| Formula | Symmetry | Case | Functional | Remark | Result | experiment |
|---|---|---|---|---|---|---|
| ZnSiN2 | R-3m | (11-20) surface, 5.7 Å film | PBE+D3(BJ) | - | E_vac − E_CBM 4.3 eV | - |
| chalcopyrite CdGeAs2 | I-42d | (110) surface, 8.4 Å film | GGA-PBE | doubtful: it includes the strain energy of another functional's geometry | specific surface energy 0.5 J/m² | - |
| zinc monoselenide (ZnSe) | I-4m2 | biaxially strained by -1% in the (001) plane | PBE+D3 | - | calculated largest gap near E_F 1.281 eV; calculated E_gap (HOMO-LUMO) 1.281 eV | unstrained ZnSe (phase not stated): band gap = 2.7 eV (300 K, direct; zincblende and wurtzite not distinguished) |
| Mo3WTe7S | Pm | - | DFT-LDA | - | average DOS within approximately ±0.4 eV of the Fermi level 0.352 states/eV per atom | - |
| CrMoCN | P-6m2 | neutral N interstitial, 32-atom cell, from the pure elements | GGA-PBEsol | - | ΔE_f 3.7 eV | - |
| 4H-stannic sulfide | - | sheet, 3 ML | HSEsol | - | calculated minimum direct band gap 2.337 eV | bulk SnS2 (P-3m1): smallest direct gap = 2.88 eV (optical measurement) |
| GaIn3TeSe3 | Cm | - | PBE+D3(BJ) | - | formation energy -0.4 eV/atom | - |
| HfSSe | P3m1 | - | rSCAN | - | calculated energy gap 0.9 eV | - |
| Ni3Co2 | Immm | - | MEAM (force field) | without LO-TO splitting | maximum zone-center phonon frequency (no LO-TO splitting) 328 1/cm | - |
| HAlSe2 | Pnma | V(Se)^0 center (3-fold site), 32-atom supercell, elemental reference states | r²SCAN | doubtful: it includes the strain energy of another functional's geometry | ΔE_f 1.1 eV | - |
| Pb2SSe | P4/nmm | P substituting for S, 25% P | GGA-PBE | - | calculated largest gap near E_F 0.252 eV; calculated E_gap (HOMO-LUMO) 0.000 eV | undoped PbS0.5Se0.5 (alloy, Fm-3m): band gap = 0.33 eV (300 K) |
| LiIO3 | P63 | - | GGA-PBE | - | unit-cell parameter a 5.521 angstrom; unit cell dimension c 5.279 angstrom; density ρ 4.333 g/cc; average nearest-neighbor distance ⟨d_NN⟩ 1.886 angstrom; mean separation ⟨d⟩ between lithium and its 6 closest neighbors 2.142 angstrom | a = 5.48, c = 5.17 Å (E2_3), density = 4.49 g/cm³ |
| β-manganese monoboride | - | (001) surface, 4.1 Å thin film | rev-vdW-DF2 | doubtful | workfunction 5.1 eV | - |
| Hf2ZrC3 | P-3m1 | neutral Zr vacancy, 24-atom cell | optB88-vdW | - | average DOS within approximately ±0.4 eV of the Fermi level 0.299 states/eV per atom | - |
| PbSi2C3 | Imm2 | (100) surface, 6.5 Å thin film | PET-OMat-S (machine-learned potential) | - | specific surface energy 1.9 J/m² | - |
| TiW2 | Fmmm | (100) surface, 7.9 Å film | GGA-PBEsol | - | average DOS within approximately ±0.2 eV of the Fermi level 1.000 states/eV per atom | - |